r2SCAN predicts that MgPt6Al8 (R-3) has an electric field gradient (EFG) V_zz at magnesium nuclei of 2.76 ×10²¹ V/m², a magnesium electric field gradient (EFG) asymmetry parameter of 0.00, a modulus of the magnesium nuclear quadrupole coupling e²Qq/h of 13.3 MHz and a Mg NQR frequency ν_NQR (highest line) of 3.99 MHz.
Experiment gives H2Te2O3F4 (Fdd2) a volume of 13.14 Å³/atom (diffraction). r2SCAN+rVV10 gives H2Te2O3F4 (Fdd2) a mean atomic volume of 12.7 Å^3/atom.
r2SCAN gives TiCuSn4 (P4/mcc) an absolute local spin moment on Ti including SOC of 0.84 Bohr magnetons and a net spin magnetic moment including spin–orbit interaction of 1.16 μB per formula unit.
In experiments on MnAl6 (Cmcm), the formation enthalpy is -21.6 kcal/mol (298 K). r2SCAN gives MnAl6 (Cmcm) a formation enthalpy of -0.12 eV per atom.